At the DFT (PBEsol) level, CuAg₂C₃N₃S₃ (Cm) shows a volume of 19.8 Å³ per atom.
According to rVV10, WHfMo₂S₈ (P6̄m2) has a volume of 19.5 Å³ per atom.
At the DFT (r2SCAN) level, RuCoAl (Cmcm) ((001) in-plane biaxial strain of -0.8%) shows a volume of 12.8 Å³ per atom.
According to OFR2, Mg₂ZnCdTe₄ (Pm) has a volume of 31.9 Å³ per atom.
According to Stillinger-Weber (force field), Hg3SeTe2 (I-4m2) (-0.75% uniaxial strain along [100]) has a volume of 31.7 Å³ per atom.
According to DFT (PBEsol), TaZrCrRu (P4mm) has a volume of 15.7 Å³ per atom.
At the DFT-LDA level, GeS2 (Cmc21) shows a volume of 18.5 Å³ per atom. Experiment gives GeS2 (I-42d) a volume of 22.88 Å³/atom (diffraction).
At the DFT (PBEsol) level, Cs₂HgPo₂ (C2/m) (uniaxially strained by +1% along [001]) shows a volume of 51.3 Å³ per atom.
According to DFT (r2SCAN), NiPt (Pm-3m) has a volume of 12.9 Å³ per atom.
According to DFT-LDA, Mg₄Al (Immm) has a volume of 20.3 Å³ per atom.
At the MACE-MPA-0 (machine-learned potential) level, CuAu₂AsSe₄ (I4̄2m) shows a volume of 25.1 Å³ per atom.
According to DFT (PBEsol), Ti₂Se (P6₃/mmc) has a volume of 16.9 Å³ per atom. When Ti2Se (Pnnm) is measured, the volume is 16.46 Å³/atom (diffraction).
According to hybrid DFT (HSE06), Na4Br3Cl (Amm2) has a volume of 35.7 Å³ per atom.
According to DFT (r2SCAN), Cd₃SnSe₄ (I4̄2m) has a volume of 31.0 Å³ per atom.
At the DFT (r2SCAN) level, BeTe (F-43m) (-0.75% uniaxial strain along [001]) shows a volume of 22.6 Å³ per atom.
According to CAM-B3LYP, KAuF₆ (R3̄m) has a volume of 15.5 Å³ per atom. Measurements on it find a volume of 14.83 Å³/atom (diffraction).
According to PET-OMat-S (machine-learned potential), Al₃BP₃As (Pmm2) ((001) in-plane biaxial strain of -0.5%) has a volume of 18.8 Å³ per atom.
According to HISS, Ga₂GeO₅ (Cmcm) has a volume of 10.5 Å³ per atom.
According to DFT (r2SCAN), V₂SiMoC₄ (P3m1) ((0001) in-plane biaxial strain of -1.5%) has a volume of 11.3 Å³ per atom.
At the DFT (r2SCAN) level, BaRa₃F₈ (Pm3̄m) shows a volume of 21.3 Å³ per atom.
According to PET-MAD-S 1.6 (machine-learned potential), LaAlGe₂ (P3̄m1) has a volume of 22.9 Å³ per atom.
According to PET-OMat-S (machine-learned potential), AgGePSe (R3m) has a volume of 23.8 Å³ per atom.
At the PET-OMAD-S (machine-learned potential) level, Hg₂STe (R3m) shows a volume of 29.9 Å³ per atom.
At the r2SCAN+D3(BJ) level, Lu₂PbI₂ (R3̄m) ((0001) in-plane biaxial strain of -1.5%) shows a volume of 33.1 Å³ per atom.
According to DFT (r2SCAN), ScInAlN₃ (P3m1) (at 4 GPa) has a volume of 10.6 Å³ per atom.
According to DFT (PBEsol), SrAuSn₂Si (I4mm) has a volume of 24.0 Å³ per atom.
According to DFT (r2SCAN), YNb₃Al₈ (R3m) has a volume of 16.8 Å³ per atom.
At the DFT (PBEsol) level, CuAl₄ (R3̄m) shows a volume of 15.0 Å³ per atom.
According to hybrid DFT (HSE06), BaTiNb₂O₈ (C2/m) has a volume of 16.9 Å³ per atom.
At the DFT (r2SCAN) level, alpha-GeTe (R3m) (-1.6% biaxial strain in the (10-10) plane) shows a volume of 27.3 Å³ per atom. In experiments on unstrained GeTe (Fm-3m), the volume is 27.16 Å³/atom (diffraction).
At the PET-OMAD-S (machine-learned potential) level, CdZnSe2 (Cm) shows a volume of 25.1 Å³ per atom.
At the DFT-LDA level, Ag₆BiSb (Pmm2) shows a volume of 18.9 Å³ per atom.